Calculations on delafossite AgInO2 in R-3m (+0.5% biaxial strain in the (0001) plane) with DFT (PBEsol) yield an elastic constant C33 of 314.0 GPa, an elastic constant C44 of 11.54 GPa, an energy relative to the unstrained cell of 0.267 meV/atom, a mean in-plane stress, positive in tension of 0.959 GPa and a Poisson's ratio (Hill average) of 0.381.
Calculations on KO3Cl phase II in R3m, No. 160 with DFT (PBEsol) yield an elastic constant C33 of 14.79 GPa, an elastic constant C44 of 12.90 GPa, a Poisson's ratio (Hill average) of 0.236, a longitudinal speed of sound in a polycrystal of 3.513 km/s, a transverse speed of sound in a polycrystal of 2.065 km/s and an elastic Debye temperature of 269.0 K.
In experiments on BP (F-43m), the Poisson's ratio is 0.19 and the Vickers hardness is 28 GPa (polycrystal, load 10 N, Vickers microhardness). Calculations on wurtzite boron phosphide in P6_3mc, No. 186 with DFT (PBEsol) yield an elastic constant C33 of 464.4 GPa, an elastic constant C44 of 133.7 GPa, a Poisson's ratio (Hill average) of 0.135, a Vickers hardness (empirical estimate) of 24.72 GPa, a longitudinal speed of sound in a polycrystal of 11.37 km/s and a transverse speed of sound in a polycrystal of 7.382 km/s.
When BN (cubic, F-43m) is measured, the Poisson's ratio is 0.15. With rev-vdW-DF2, we obtain for boron nitride in P-6m2, No. 187 an elastic constant C33 of 34.89 GPa, an elastic constant C44 of 5.85 GPa and a Poisson's ratio (Hill average) of 0.220.
With r2SCAN meta-GGA, we obtain for ordered Ti0.5Zr0.5C in I4_1/amd, No. 141 an elastic constant C33 of 491.7 GPa, an elastic constant C44 of 164.0 GPa, a Poisson's ratio (Hill average) of 0.212, a longitudinal speed of sound in a polycrystal of 8.980 km/s, a transverse speed of sound in a polycrystal of 5.431 km/s and an elastic Debye temperature of 787.7 K.
With DFT (PBEsol), we obtain for ordered In0.5Ga0.5N in R-3m, No. 166 (+1% uniaxial strain parallel to [0001]) an elastic constant C33 of 410.2 GPa, an elastic constant C44 of 102.8 GPa, an energy relative to the unstrained cell of 1.167 meV/atom, a uniaxial stress, positive in tension of 3.712 GPa, a Poisson's ratio (Hill average) of 0.294 and a longitudinal speed of sound in a polycrystal of 6.314 km/s.
Calculations on zinc aluminum selenide in I-4, No. 82 with DFT-LDA yield an elastic constant C33 of 71.38 GPa, an elastic constant C44 of 39.39 GPa, a Poisson's ratio (Hill average) of 0.254, a longitudinal speed of sound in a polycrystal of 4.318 km/s, a transverse speed of sound in a polycrystal of 2.480 km/s and an elastic Debye temperature of 289.4 K.
When unstrained ZnS (P63mc) is measured, the C33 is 140 GPa (single crystal, ultrasonic), the C44 is 29 GPa (single crystal, ultrasonic) and the Poisson's ratio is 0.31 (single crystal). When unstrained ZnS (sphalerite, F-43m) is measured, the longitudinal speed of sound is 5.38 km/s (isotropic polycrystalline average). With DFT (PBEsol), we obtain for wurtzite ZnS in P63mc (+2.25% biaxial strain in the (0001) plane) an elastic constant C33 of 135.7 GPa, an elastic constant C44 of 29.12 GPa, an energy relative to the unstrained cell of 7.944 meV/atom, a mean in-plane stress, positive in tension of 3.318 GPa, a Poisson's ratio (Hill average) of 0.292 and a longitudinal speed of sound in a polycrystal of 5.273 km/s.
With DFT (PBEsol), we obtain for BeZn2Se3 in I-4m2 an elastic constant C33 of 102.3 GPa, an elastic constant C44 of 44.88 GPa, a Poisson's ratio (Hill average) of 0.289, a longitudinal speed of sound in a polycrystal of 4.756 km/s, a transverse speed of sound in a polycrystal of 2.592 km/s and an elastic Debye temperature of 314.5 K.
With r2SCAN meta-GGA, we obtain for Mg2Ni3B in R-3m an elastic constant C33 of 285.3 GPa, an elastic constant C44 of 63.52 GPa, a Drude plasma energy (mean over directions) of 4.055 eV, a Drude plasma energy (in the basal plane) of 3.050 eV, a Drude plasma energy (along c) of 5.544 eV and a resistivity times mean free path, ρλ (mean over directions) of 13.40 10⁻¹⁶ Ω m².
With DFT (PBEsol), we obtain for NbMoAlC in P-6m2 an elastic constant C33 of 321.0 GPa, an elastic constant C44 of 150.0 GPa, a Poisson's ratio (Hill average) of 0.231, a longitudinal speed of sound in a polycrystal of 7.250 km/s, a transverse speed of sound in a polycrystal of 4.287 km/s and an elastic Debye temperature of 591.1 K.
Measurements on ZnSiAs2 (I-42d) find a Debye temperature of 336 K (chalcopyrite). With DFT (PBEsol), we obtain for chalcopyrite zinc silicon arsenide in I-42d, No. 122 an elastic constant C33 of 113.2 GPa, an elastic constant C44 of 57.92 GPa, a Poisson's ratio (Hill average) of 0.254, a longitudinal speed of sound in a polycrystal of 5.333 km/s, a transverse speed of sound in a polycrystal of 3.062 km/s and an elastic Debye temperature of 364.8 K.
With DFT (PBEsol), we obtain for YKS2 in R-3m, No. 166 (-0.75% (0001) biaxial strain) an elastic constant C33 of 81.00 GPa, an elastic constant C44 of 29.53 GPa, a mean in-plane stress, positive in tension of -0.811 GPa, a Poisson's ratio (Hill average) of 0.241, a longitudinal speed of sound in a polycrystal of 5.288 km/s and a transverse speed of sound in a polycrystal of 3.087 km/s.
Calculations on chalcopyrite magnesium germanium phosphide with DFT (PBEsol) yield an elastic constant C33 of 78.54 GPa, an elastic constant C44 of 44.75 GPa, a Poisson's ratio (Hill average) of 0.308, a longitudinal speed of sound in a polycrystal of 6.024 km/s, a transverse speed of sound in a polycrystal of 3.174 km/s and an elastic Debye temperature of 377.6 K.
With DFT (PBEsol), we obtain for CaCN2 in R-3m (+1.5% biaxial strain in the (0001) plane) an elastic constant C33 of 195.4 GPa, an elastic constant C44 of 7.11 GPa, an energy relative to the unstrained cell of 1.949 meV/atom, a mean in-plane stress, positive in tension of 1.587 GPa and a Poisson's ratio (Hill average) of 0.370.
Calculations on Ta2NbC3 in I4/mmm, No. 139 with DFT (PBEsol) yield an elastic constant C33 of 771.8 GPa, an elastic constant C44 of 186.2 GPa, a Drude plasma energy (mean over directions) of 6.992 eV, a Drude plasma energy (in the basal plane) of 7.981 eV, a Drude plasma energy (along c) of 4.392 eV and a resistivity times mean free path, ρλ (mean over directions) of 8.830 10⁻¹⁶ Ω m².